Simulation summary

[PBEsol] NiAs-type chromium monotelluride, -3% (0001) biaxial strain, out-of-plane dimension fixed: density of states within about 0.2 eV of the Fermi level = 0.739 states/eV per atom, mean Fermi velocity = 3.566 10⁵ m/s, spin polarisation near the Fermi level = 15.56 %, largest spin moment on one atom = 2.762 μB, energy relative to the unstrained cell = 18.14 meV/atom, mean in-plane stress, positive in tension = -4.302 GPa; vs lab value: unstrained CrTe (NiAs type, P63/mmc): ordered moment = 2.45 μB (for Cr)
[PBE] CrSi2-type HfSn2: density of states within about 0.2 eV of the Fermi level = 0.423 states/eV per atom
[PBEsol] Ag2Cd (space group I4/mmm), under biaxial strain of -1.5% in the (001) plane: density of states within about 0.2 eV of the Fermi level = 0.289 states/eV per atom, mean in-plane stress, positive in tension = -1.345 GPa
[PBE] Pb2HfRuO6 (space group I4/m): density of states within about 0.2 eV of the Fermi level = 0.289 states/eV per atom, spin polarisation near the Fermi level = -95.81 %, largest spin moment on one atom = 1.044 μB
[RPBE] Hf2Zr3C5 (space group R-3m), +0.5% biaxial strain in the (10-10) plane: density of states within about 0.2 eV of the Fermi level = 0.148 states/eV per atom
[RPBE] In3AlP4 (space group Pmmm): density of states within about 0.2 eV of the Fermi level = 0.334 states/eV per atom
[PBE] TiWCN (space group R3m): density of states within about 0.2 eV of the Fermi level = 0.337 states/eV per atom, mean Fermi velocity = 6.219 10⁵ m/s
[revPBE] TiWGe (space group P-62m), under biaxial strain of +1% in the (11-20) plane: density of states within about 0.2 eV of the Fermi level = 0.868 states/eV per atom
[PBE] nickel diarsenide (space group Fm-3m), +1% axial strain in the [110] direction: density of states within about 0.2 eV of the Fermi level = 0.328 states/eV per atom, mean Fermi velocity = 5.444 10⁵ m/s, energy relative to the unstrained cell = -0.575 meV/atom, uniaxial stress, positive in tension = 0.594 GPa
[PBE] WNbIrPt (space group Pmm2), constrained to the WMoIrPt lattice: density of states within about 0.2 eV of the Fermi level = 0.680 states/eV per atom, mean Fermi velocity = 4.456 10⁵ m/s
[PBE+rVV10L] Cu2FeGeS4 (space group I-42m): density of states within about 0.2 eV of the Fermi level = 0.276 states/eV per atom, spin polarisation near the Fermi level = -38.46 %, largest spin moment on one atom = 2.991 μB; vs lab value: ordered moment = 3.5 μB (for Fe, give or take 0.3, at 4.2 K, by neutron diffraction, on a powder)
[SCAN] Sr2HfRuO6 (space group P4/mmm), P = 2 GPa (remark: doubtful): density of states within about 0.2 eV of the Fermi level = 0.457 states/eV per atom, spin polarisation near the Fermi level = 4.16 %, largest spin moment on one atom = 0.110 μB